Calculated properties

LaCuZn2Si (Imm2, #44) was studied in PBEsol, where its V/N equals 17.7 Å^3/atom.

Within PBEsol, InGa2AsPSb (Pmm2, #25) (1/1 SL) is found to have a heat of formation of -0.19 eV per atom.

A nanosheet of MgSnSi2O6 was studied in r2SCAN (remark: doubtful: it includes the strain energy of another functional's geometry), where its heat of formation equals -2.54 eV per atom.

Within HSE06, Sc2SeSF2 (P21/m) (2 + 2 superlattice) is found to have a calculated E_gap of 1.33 eV.

Within HSE06, NbPtSi (Pnma, #62) is found to have a V/N of 15.0 Å^3/atom. In the lab, it shows a volume of 15.00 Å³/atom (diffraction).

Within GAM, Fe2CoNi4W (P4/mmm, #123) (1/1 SL) is found to have a density of states N(E) averaged over approximately EF ± 0.4 eV of 1.040 states/eV per atom, a spin polarisation near the Fermi level of -42.50 % and a highest spin magnetic moment among all atomic sites of 2.979 Bohr magnetons.

Within PBEsol, TaCo3 (I4/mmm, #139) is found to have a lattice parameter along the a axis of 3.606 Å, a c of 14.37 Å, a density of 12.71 g/cm^3, an avg. NN distance rNN of 2.538 Å and a mean bond length at the Ta site for 12-fold coordination of 2.547 Å. Experiment gives TaCo3 (α, Cu3Au type, Pm-3m) a density of 12.25 g/cm³ (X-ray density, metastable phase, X-ray diffraction).

Within LDA (VWN), TlRbLi2TeSe (P4mm, #99) (1/1 SL) is found to have a calculated E_gap of 1.31 eV.

U2CuNiP4 (P-4m2, #115) (1/1 SL) was studied in HSE06 (remark: doubtful: it includes the strain energy of another functional's geometry), where its heat of formation equals -1.01 eV per atom.

Ta3Ti3WIr5 (Cmmm, #65) (2/2 SL) was studied in r2SCAN, where its mean bond length at the Ta site for 14-fold coordination equals 2.971 Å.

Within LDA, FeNi4 (I4/m, #87) is found to have a net magnetic moment μ of 1.02 μ_B/atom. Experimentally, Ni0.8Fe0.2 (alloy, Fm-3m) has a saturation moment per atom of 1 μB.

Within PBEsol, Pt2Cu3Au3 (P2/m, #10) (1/1 SL) is found to have a V/N of 14.4 Å^3/atom.

Within PBEsol+DMFT, TaNbCo8Cu2 (P-4m2) (1 + 1 superlattice) is found to have a long-time d-shell moment in the paramagnet (maximum over sites) of 0.436 Bohr magnetons, a largest instantaneous d-shell magnetic moment of 1.757 Bohr magnetons and a mass enhancement m*/m of 1.717.

LiBa2CuO4 (P4/mmm) was studied in HSE06 (remark: doubtful: two programs disagree under PBEsol), where its calculated E_gap equals 1.89 eV.

Cd4MgHgSe4Te2 (Pmn21, #31) (2/2 SL) was studied in r2SCAN, where its V/N equals 30.6 Å^3/atom.

MgYCuAsP (P3m1) (2 + 2 superlattice) was studied in PBEsol (remark: doubtful: differences from other cells or methods may come from unequal k-meshes, smearings or other settings), where its VRH shear modulus G equals 45.51 GPa, its Young's modulus E in the Hill approximation equals 115.0 GPa, its c11 equals 159.0 GPa, its c12 equals 50.51 GPa, its c13 equals 52.58 GPa and its c33 equals 110.2 GPa.